{"formula": "CrC6O6", "sg": "Pnma, #62", "xc": "BEEF-vdW", "lattice constant a [Å]": 11.885, "lattice constant b [Å]": 11.176, "lattice constant c [Å]": 6.378, "measured": "a = 11.769, b = 11.092, c = 6.332 Å (diffraction, on the paper's own axes)"}
{"formula": "PbFCl-type SrClF", "xc": "r²SCAN+D3", "volume [Å³ per atom]": 20, "measured": "volume = 19.74 Å³/atom (diffraction)"}
{"formula": "Li2In2SiS6", "sg": "Cc, #9", "case": "r2SCAN-optimized structure", "xc": "HSE06", "theoretical least direct gap [eV]": 3.26, "measured": "band gap = 3.61 eV"}
{"formula": "B2 LuIr", "sg": "Pm-3m, #221", "xc": "SCAN", "net moment [μB per atom]": 0.0}
{"formula": "chalcopyrite CdSnAs2", "xc": "BEEF-vdW", "energy of formation [eV per atom]": -0.1, "measured": "formation enthalpy = -60.7 kJ/mol, or -0.157 eV/atom"}
{"formula": "eta-AuSn4", "sg": "Ccce, #68", "xc": "vdW-DF3-opt2", "lattice constant a [Å]": 6.606, "lattice constant b [Å]": 11.833, "lattice constant c [Å]": 6.581, "measured": "a = 6.547, b = 11.757, c = 6.496 Å (X-ray diffraction, on the paper's own axes)"}
{"formula": "LiInS2", "sg": "Pna2_1, #33", "xc": "r²SCAN+D4", "energy of formation [eV per atom]": -1.1}
{"formula": "Bi2ZnB2O7", "sg": "Pba2, #32", "xc": "LAK", "volume [Å³ per atom]": 13, "measured": "volume = 12.13 Å³/atom (293 K, diffraction)"}